Computed values

Within DFT (PBEsol), lithium oxide (Li2O) (Pn-3m) (remark: without LO-TO splitting) is found to have a highest optical phonon frequency at Γ of 746 cm^-1. In the lab, Li2O (antifluorite, Fm-3m) shows a highest zone-centre phonon of 520 cm⁻¹ (powder, Raman spectroscopy).